Compound, Space group, System, lab value, Functional, Remark, Result
zinc-blende AlP, "F-43m, No. 216", +2% uniaxial strain along [110], "unstrained AlP (zinc blende, F-43m): band gap 2.43 eV (298 K)", rSCAN, -, theoretical band gap 1.8 eV
NbRh3Ga2, "P4/mmm, No. 123", -, -, MS-PBEl, -, electronic density of states near the Fermi level (within about 0.2 eV) 0.313 states/eV per atom
BaAg2AuZn, "I4mm, No. 107", -, -, PET-MAD-S 1.6 (machine-learned potential), -, E_form -0.3 eV atom⁻¹
AgCd2GaTe4, I-42m, -, -, PET-OMat-S (machine-learned potential), -, C44 20.30 GPa; Hill-averaged Poisson ratio 0.325; longitudinal sound velocity vl (polycrystalline) 3.179 km/s; shear sound speed (polycrystalline) 1.617 km/s; θD^el 166.6 K
SiBiSe3, R-3, -, -, BEEF-vdW, -, average volume per atom 31 Å³/atom
B1 MgTe, -, +1% biaxial strain in the (001) plane, unstrained MgTe (phase not stated): band gap 3.49 eV, r2SCANh, -, theoretical band gap 1.3 eV
Hf2NbC3, P-3m1, -, -, HSE06, -, compression modulus 276 GPa
Lu2PdAg, "P4/mmm, No. 123", -, -, WC+SOC, -, electronic density of states near the Fermi level (within about 0.2 eV) 0.637 states/eV per atom
Ti4NbWAl6, C2/m, -, -, PET-OMat-S (machine-learned potential), -, compression modulus 126 GPa
Mg2Zn3CdSe4Te2, "P1, No. 1", -, -, vdW-DF-cx, doubtful, reciprocal of the direction-averaged inverse hole effective mass 0.302 mₑ
TlSnGaF6, "P3, No. 143", -, -, PBEsol, -, compression modulus 17 GPa
2H-WS2, "P63/mmc, No. 194", +0.75% biaxial strain in the (0001) plane, "unstrained WS2 (2H, P63/mmc): band gap 1.4 eV (bulk, indirect)", DD-RSH-CAM, -, theoretical band gap 1.5 eV
CaPdAg4, "F-43m, No. 216", +0.5% biaxial strain in the (111) plane, -, r²SCAN, -, lowest ω_opt(Γ) (< 0 if imaginary) 33.50 cm-1
1T-NbSe2, -, at 8 GPa, -, rVV10, -, ΔV/V0 -11.74 %
MoPt2, "Immm, No. 71", +0.8% biaxial strain in the (100) plane, "MoPt2 (Immm): a = 2.748, b = 3.915, c = 8.238 Å (diffraction, on the paper's own axes)", r²SCAN, -, unit cell dimension a 2.744 Å; b 3.987 Å; length of lattice vector c 8.372 Å; D_calc 17.63 g/cm3; mean distance to the closest neighbouring atom 2.735 Å; minimum first-shell distance around Mo 2.744 Å
V3Zn6Al2Ga, "C2/m, No. 12", -2.25% biaxial strain in the (001) plane, -, PET-OMat-S (machine-learned potential), -, ΔE vs. the undeformed cell 12.44 meV atom⁻¹; ⟨σ∥⟩ (tension positive) -6.552 GPa
AgHg2I5, "P1, No. 1", -, -, r2SCAN+D3(BJ)-ATM, -, reciprocal of the direction-averaged inverse hole effective mass 1.262 mₑ
WPtNi2, "I-4m2, No. 119", -, -, vdW-DF3-opt2, -, electronic density of states near the Fermi level (within about 0.2 eV) 0.676 states/eV per atom; average Fermi velocity 3.111 10⁵ m/s
SrCaPt2Al, "Imm2, No. 44", -, -, PBEsol, -, lowest ω_opt(Γ) (< 0 if imaginary) 84.81 cm-1
ZrMoSe3Te, P3m1, +1% biaxial strain in the (0001) plane, -, rVV10, -, average volume per atom 25 Å³/atom
ordered Zn0.75Cd0.25Te, "Amm2, No. 38", -, -, WC, -, average volume per atom 31 Å³/atom
ZrHf2S2Se4, "P3m1, No. 156", -, -, rVV10, -, C13 11.36 GPa; C33 43.05 GPa; C44 10.61 GPa; Hill-averaged Poisson ratio 0.238
LaAu2B2C, "I4/mmm, No. 139", -, -, r2SCAN+rVV10, -, E_form -0.3 eV atom⁻¹
SrAg2Ga, "R-3m, No. 166", -0.8% uniaxial strain along [1-100], -, PBEsol, without LO-TO splitting, top zone-centre optical mode 178 cm-1